crystal, symmetry, functional, remark, result, measured
TlGe3TeI5, "P21/m, no. 11", optB86b-vdW, -, D_calc 5.56 g/cm3; E_hull (compound itself excluded from the hull) 36 meV per atom, -
sodium sulfate (Na2SO4), "C2, no. 5", r²SCAN, without LO-TO splitting, ω_max(Γ) 1141 cm⁻¹, "Na2SO4 (thenardite, Fddd): highest zone-centre phonon 1154 cm⁻¹ (Raman spectroscopy)"
Mg3SnO, "Pm-3m, no. 221", r2SCAN+rVV10, -, net magnetic moment μ 0.00 Bohr magnetons per atom, -
Na2PtCuH6, Fm-3m, r²SCAN, -, net magnetic moment μ 0.00 Bohr magnetons per atom, -